Q: What does PBEsol give for a CCsNO(1 0 0) slab (space group Pnma) (7.8 Å thick layer)?
A: The electron affinity is 1.29 eV.

Q: What does PBEsol give for a neutral O vacancy in zinc-blende ZnO (simulation box of 32 atoms)?
A: The mean outward shift of the defect site's first shell of neighbours is -0.217 Å and the largest shift of a host atom is 0.217 Å.

Task: estimate the LAK result for a Cd dopant on a Cu site in wurtzite copper(I) iodide (1/18 substitution) (remark: doubtful).
Answer: net spin moment of the cell 1 μB

Q: What does rev-vdW-DF2 give for a nanosheet of SSe$_{3}$Sn$_{2}$ (space group Pm) (number of layers: 2)?
A: The calculated smallest direct gap is 0.784 eV.

Q: What does rSCAN give for an AlGaPSb(11$\bar{2}$0) slab (space group R3m) (8.2 Å thick layer) (remark: doubtful: it includes the strain energy of another functional's geometry)?
A: The surface energy is 0.62 J/m².

Experimentally, CoFe (Pm-3m) has a volume of 11.66 Å³/atom (diffraction).
Q: What does EAM (force field) give for CoFe (space group P$\bar{6}$m2)?
A: The volume is 11.3 Å³ per atom.

Task: estimate the MACE-MPA-0 (machine-learned potential) result for Cd$_{3}$MgO$_{6}$Zn$_{2}$ (space group P3m1).
Answer: shear modulus (Hill average) 48.38 GPa, Young's modulus (Hill average) 130.3 GPa, highest zone-centre vibration of the computed cell 493.4 cm⁻¹, Poisson's ratio (Hill average) 0.346, longitudinal speed of sound in a polycrystal 5.451 km/s and transverse speed of sound in a polycrystal 2.642 km/s

Q: What does LDA give for Na$_{3}$O$_{9}$SbTa$_{2}$ (space group P$\bar{3}$m1)?
A: The mean electron mass is 0.84 electron masses.

Q: What does PBEsol give for a HfSe$_{4}$Ti(1 1 0) slab (space group I4$_{1}$/amd) (6.2 Å thick layer)?
A: The calculated smallest direct gap is 0.894 eV.

Q: What does PBEsol give for a neutral Pb-on-Si antisite in Ru4Pb3Si (space group R3) (32-atom cell)?
A: The mean outward shift of the defect site's first shell of neighbours is 0.346 Å and the largest shift of a host atom is 0.411 Å.

Q: What does PBEsol give for the (100) surface of Hf4ZrC5 (space group C2/m) (18.9 Å film)?
A: The mean distance to the nearest neighbour is 2.235 Å, the distance between the film's outermost nuclei is 17.55 Å and the shortest distance between two atoms is 2.116 Å.

Q: What does r2SCAN+D3(BJ) give for a nanosheet of Hf$_{3}$SSe$_{5}$ (space group Cm) (1L)?
A: The electron affinity is 4.91 eV.

Experimentally, AlPd (Pm-3m) has a = 3.036 Å (β) and a density of 7.812 g/cm³ (cubic, phase stable above 1128 K, X-ray).
Task: estimate the PBEsol result for B2 AlPd (space group Pm$\bar{3}$m).
Answer: lattice constant a 3.043 Å, density 7.864 g/cm³, mean distance to the nearest neighbour 2.635 Å and shortest distance between two atoms 2.635 Å

Task: estimate the LDA result for InAl2PAs2 (space group I-4m2).
Answer: hole mass (harmonic mean over directions) 0.190 m_e

Q: What does optB88-vdW give for an As dopant on a Sn site (next to 2 Ge and 2 Sn) in GeSiSn$_{2}$ (space group Pmm2) (6.25% As doping, +0.5% biaxial strain in the (001) plane ({001} in the parent tetragonal cell)) (remark: doubtful)?
A: The density of states within about 0.4 eV of the Fermi level is 0.158 states/eV per atom.

Q: What does r²SCAN give for a F dopant on a C site (site 3 of 3) in C$_{3}$Hf$_{2}$N$_{3}$Ti$_{4}$ (space group P1) (1/6 substitution)?
A: The lattice constant a is 3.129 Å, the lattice constant b is 5.415 Å, the lattice constant c is 8.193 Å, the mean distance from the doped site to its 6 nearest neighbours is 2.330 Å and the change in volume per atom is 1.001 %.

Task: estimate the PBE result for a P dopant on a Sn site in Ge$_{5}$Si$_{2}$Sn (space group P3m1) (1/4 substitution).
Answer: substitution energy 0.02 eV

Q: What does PBE give for the (10-10) surface of Rb2SnF6 (space group P-3m1) (5.4 Å film)?
A: The electron affinity is 1.94 eV.

Q: What does PBE give for a (001)-oriented slab of iridium (with a thickness of about 10 Å)?
A: The work function is 5.55 eV.

Task: estimate the PBEsol result for Ge$_{5}$N$_{8}$Si (space group I$\bar{4}$) (remark: doubtful).
Answer: energy of formation -0.28 eV per atom

As measured, SnO (P4/nmm) has an ionisation energy of 4.65 eV (film, p-type, measured in air, photoelectron spectroscopy in air).
Q: What does PBEsol give for a sheet of alpha-SnO (space group P4/nmm) (2 layers)?
A: The ionization potential is 4.62 eV.

Task: estimate the rev-vdW-DF2 result for MoS$_{4}$Ta (space group P$\bar{6}$m2).
Answer: density of states within about 0.4 eV of the Fermi level 0.330 states/eV per atom

Task: estimate the PBE result for CaO$_{4}$Rh$_{2}$ (space group Fd$\bar{3}$m).
Answer: lattice constant a 8.949 Å

Q: What does LDA give for an Au$_{3}$In(1 0 0) slab (space group Pmmn) (4.7 Å thick layer)?
A: The calculated band gap is 0.00 eV.